DFT results

With DFT-PBE, we obtain for hexagonal LaKO2 in P63/mmc, No. 194 (at 1.5 GPa) a volume of 22.0 Å³ per atom. In the lab, LaKO2 (R-3m) at ambient pressure shows a volume of 18.49 Å³/atom (diffraction).
Calculations on orthorhombic ordered Sn0.5Ge0.5Se0.5Te0.5 in Pmn21, No. 31 with rev-vdW-DF2 yield a volume of 27.8 Å³ per atom.
With DFT-PBE, we obtain for CuSe in Cmcm a volume of 20.3 Å³ per atom. Experimentally, CuSe (P63/mmc) has a volume of 19.31 Å³/atom (diffraction).
Calculations on OsTcO6 in P4/mmm (at 8 GPa) with DFT-PBEsol yield a volume of 12.5 Å³ per atom.
Calculations on CuAuSn in I4/mmm (-3% biaxial strain in the (110) plane) with PET-MAD-S 1.6 (machine-learned potential) yield a volume of 17.9 Å³ per atom.
Calculations on tetragonal Ta3W2C5 in I4/mmm, No. 139 (-0.8% biaxial strain in the (001) plane) with PET-OMAD-S (machine-learned potential) yield a volume of 10.6 Å³ per atom.
With LAK, we obtain for rhombohedral HfAlC2 in R-3m, No. 166 (+1% biaxial strain in the (0001) plane) a volume of 11.4 Å³ per atom.
With PET-MAD-S 1.6 (machine-learned potential), we obtain for spinel LiTi2O4 in Fd-3m (+1.5% biaxial strain in the (001) plane) a volume of 10.6 Å³ per atom. Experimentally, unstrained LiTi2O4 (Fd-3m) has a volume of 10.55 Å³/atom (diffraction).
Calculations on Sn3S5Se in P3m1 (+1% uniaxial strain along [11-20]) with PBE+D3 yield a volume of 24.0 Å³ per atom.
Calculations on orthorhombic ordered Ga0.25Al0.75P0.25Sb0.25As0.5 in Amm2, No. 38 with GFN1-xTB (tight binding) yield a volume of 23.0 Å³ per atom.
With DFT-PBE, we obtain for orthorhombic PrCo2Zn2 in Cmcm, No. 63 a volume of 17.2 Å³ per atom.
With PBE+D3(BJ), we obtain for hexagonal TiTaS4 in P-6m2, No. 187 a volume of 18.6 Å³ per atom.
Calculations on monoclinic ordered SnS0.5Se1.5 in Pm, No. 6 (+1.6% uniaxial strain along [001]) with PBE+D3(BJ) yield a volume of 24.8 Å³ per atom.
Calculations on orthorhombic ordered Hf0.5Ti0.5Si2 in Amm2, No. 38 (+1.5% uniaxial strain along [100]) with revPBE yield a volume of 15.8 Å³ per atom.
With DFT-PBE, we obtain for rhombohedral TiHfCN in R3m, No. 160 (+3.6% uniaxial strain along [0001]) a volume of 11.3 Å³ per atom.
With PET-MAD-S 1.6 (machine-learned potential), we obtain for trigonal HgTiNSb in P3m1, No. 156 (remark: doubtful: it relaxed to a cell whose proportions differ from the given one's by over 8%) a volume of 23.2 Å³ per atom.
Calculations on trigonal ordered Sn0.375Ge0.375Si0.25 in P3m1, No. 156 (+1% biaxial strain in the (11-20) plane) with DFT-PBEsol yield a volume of 26.6 Å³ per atom.
Calculations on monoclinic ordered Hf0.25Zr0.25Ti0.5GeSi in C2, No. 5 (-1.2% uniaxial strain along [100]) with DFT-PBEsol yield a volume of 15.6 Å³ per atom.
With SevenNet-0 (machine-learned potential), we obtain for HfSnSi2O8 in P3 a volume of 20.3 Å³ per atom.
Calculations on TaNbW2As8 in Cm (-3% biaxial strain in the (100) plane) with PET-MAD-S 1.6 (machine-learned potential) yield a volume of 17.0 Å³ per atom.
With EAM (force field), we obtain for Mg7Ti in P-6m2 (+1.5% biaxial strain in the (0001) plane) a volume of 22.2 Å³ per atom.
Calculations on orthorhombic nickel monosilicide (NiSi) in Pmmn, No. 59 with DFT-PBE yield a volume of 11.6 Å³ per atom. In the lab, NiSi (Pnma) shows a volume of 12.09 Å³/atom (diffraction).
Calculations on orthorhombic Ba2SrTi3O9 in Amm2, No. 38 (-2.4% biaxial strain in the (001) plane) with rigid-ion Morse (force field) (remark: doubtful) yield a volume of 12.2 Å³ per atom.
With MACE-MPA-0 (machine-learned potential), we obtain for tetragonal ordered Ca0.5Sr0.5ZrO3 in P4/mmm, No. 123 a volume of 14.6 Å³ per atom.